When Rb2WBr6 (Fm-3m) is measured, the volume is 32.06 Å³/atom (diffraction). With DFT-PBEsol, we obtain for Rb2WBr6 (space group Fm-3m) a volume of 30.7 Å³ per atom.
With r2SCAN+D3(BJ), we obtain for a magnesium atom occupying a silicon lattice site in orthorhombic SiSe$_{2}$ (1 of 12 replaced) a lattice constant a of 5.613 Å, a lattice constant b of 10.16 Å, a lattice constant c of 5.889 Å, a mean distance from the doped site to its 4 nearest neighbours of 2.556 Å and a change in volume per atom of -0.134 %.
With hybrid DFT (HSE06), we obtain for a (11$\bar{2}$0)-oriented Ge$_{5}$Si$_{4}$C surface (space group R3m, rhombohedral) (3.8 Å thin film) a computed band gap of 0.41 eV.
With hybrid DFT (HSE06), we obtain for a (311)-oriented Cu3Au-type PtNi$_{3}$ surface (6.5 Å thin film) a density of states within about 0.2 eV of the Fermi level of 0.237 states/eV per atom, a spin polarisation near the Fermi level of 0.09 % and a largest spin moment on one atom of 1.247 μB.
With DFT-PBEsol, we obtain for YbPd$_{2}$Si (space group Pnma, orthorhombic) a density of states within about 0.4 eV of the Fermi level of 3.715 states/eV per atom.
Calculations on a (11$\bar{2}$0)-oriented ordered Cd$_{0.75}$Hg$_{0.25}$S$_{0.5}$Se$_{0.5}$ surface (space group R3m, rhombohedral) (4.2 Å thin film) with DFT (LDA) (remark: doubtful: it includes the strain energy of another functional's geometry) yield a surface energy of 0.36 J/m².
Calculations on a phosphorus atom occupying an oxygen lattice site (next to 3 Mg and 1 Zn) in ordered Mg$_{0.5}$Zn$_{0.5}$O (space group Pmc2$_{1}$, orthorhombic) (1 of 16 replaced) with DFT-PBEsol yield a net spin moment of the cell of 1 μB and a largest spin moment on one atom of 0.374 μB.
Calculations on Hg$_{2}$MgBe$_{2}$Se$_{3}$Te$_{2}$ (space group Cm, monoclinic) with DFT (r2SCAN) yield a hole mass (harmonic mean over directions) of 0.463 m_e, a median energy of the optical transitions of 4.834 eV and an energy of mixing from Hg2Be3Se3Te2 and Hg2Mg3Se3Te2 in the Cm structure of 38.12 meV/atom.
Calculations on the (100) surface of V3Ru4Ni (space group I4/mmm) (10.5 Å film) with DFT (r2SCAN) yield a work function of 4.82 eV.
With hybrid DFT (HSE06), we obtain for a neutral tantalum vacancy (site 3 of 5) in Ta$_{5}$VC$_{3}$ (space group P3m1, trigonal) (36-atom simulation cell, with respect to the elemental phases) (remark: doubtful: it includes the strain energy of another functional's geometry) a defect formation energy of 5.49 eV.
Calculations on a (100)-oriented Pt$_{4}$Cu$_{3}$Sn surface (space group I4/mmm, tetragonal) (10.0 Å thin film) with optB88-vdW (remark: doubtful) yield a density of states within about 0.2 eV of the Fermi level of 0.504 states/eV per atom.
With PET-MAD-S 1.6 (machine-learned potential), we obtain for a neutral indium vacancy (site 3 of 5) in La$_{2}$CuIn$_{7}$ (space group P4mm, tetragonal) (30-atom simulation cell, with respect to the elemental phases) a defect formation energy of -0.17 eV.
With N12-SX, we obtain for the (100) surface of Rb2HgGeSe4 (space group I-4) (15.5 Å film) a computed band gap of 2.20 eV.
With DFT (r2SCAN), we obtain for NbNiGe (space group Pnma, orthorhombic) an energy of formation of -0.53 eV per atom.
Calculations on Bi substituting for Ge (4-fold site) in Ge3N4 (space group I41/amd) (1 in 12) with hybrid DFT (HSE06) (remark: doubtful) yield a computed widest gap near the Fermi level of 1.075 eV, a net spin moment of the cell of 0.000 μB and a largest spin moment on one atom of 0.000 μB.
With DFT-PBEsol, we obtain for a tin atom occupying a gallium lattice site in Ti$_{5}$Ru$_{4}$Ga (space group P4/mmm, tetragonal) (1 of 4 replaced) a substitution energy of 0.99 eV.
Calculations on a (100)-oriented BaRuZnP surface (space group P4/nmm, tetragonal) (5.9 Å thin film) with PET-OMAD-S (machine-learned potential) yield a surface energy of 0.94 J/m².
With optPBE-vdW, we obtain for Cd$_{5}$HgS$_{3}$Te$_{3}$ (space group Cm, monoclinic) (remark: doubtful: it includes the strain energy of another functional's geometry) an energy of formation of -0.46 eV per atom.
With DFT-PBEsol, we obtain for Sc$_{3}$Pd$_{2}$Ge$_{4}$ (space group C2/m, monoclinic) a density of states within about 0.4 eV of the Fermi level of 0.423 states/eV per atom.
With HSE03+SOC, we obtain for a (110)-oriented Sc$_{2}$HfIn surface (space group P4/mmm, tetragonal) (6.9 Å thin film) a computed band gap of 0.00 eV.
With DFT (r2SCAN), we obtain for a film with its surfaces parallel to the (001) planes of WCr$_{2}$ (~13 Å thick) (remark: doubtful) a density of states within about 0.2 eV of the Fermi level of 0.590 states/eV per atom, a spin polarisation near the Fermi level of 25.78 % and a largest spin moment on one atom of 2.808 μB.
With hybrid DFT (HSE06), we obtain for a neutral B vacancy (site 3 of 5) in InB5N4As2 (space group Cm) (36-atom cell) a computed gap between filled and empty levels of 0.000 eV.
With SOGGA11, we obtain for a tantalum atom occupying a titanium lattice site (site 1 of 3) in ordered Hf$_{0.5}$Ti$_{1.5}$CAs (space group P3m1, trigonal) (1 of 12 replaced) a substitution energy of 0.15 eV.
Calculations on TiRuSi (space group Pnma, orthorhombic) with DFT (r2SCAN) yield an energy of formation of -0.88 eV per atom.